DFT results

According to MACE-MPA-0 (machine-learned potential), CaMgAu₂Si (I-4m2) has an elastic constant C44 of 22.09 GPa, a Poisson's ratio (Hill average) of 0.368, a longitudinal speed of sound in a polycrystal of 3.438 km/s, a transverse speed of sound in a polycrystal of 1.572 km/s and an elastic Debye temperature of 191.6 K.
According to MACE-MPA-0 (machine-learned potential), TlAsS₂ (R3m) has a volume of 23.8 Å³ per atom. As measured, TlAsS2 (P21/c) has a volume of 25.73 Å³/atom (diffraction).
According to DSH, Sb₂S₂Se (R-3m) has a calculated band gap of 0.94 eV. As measured, Sb2S2Se (alloy, Pnma) has a band gap of 1.42 eV (film, optical transmission).
According to HSE06, PtPdIn (C2/m) has a volume of 16.6 Å³ per atom.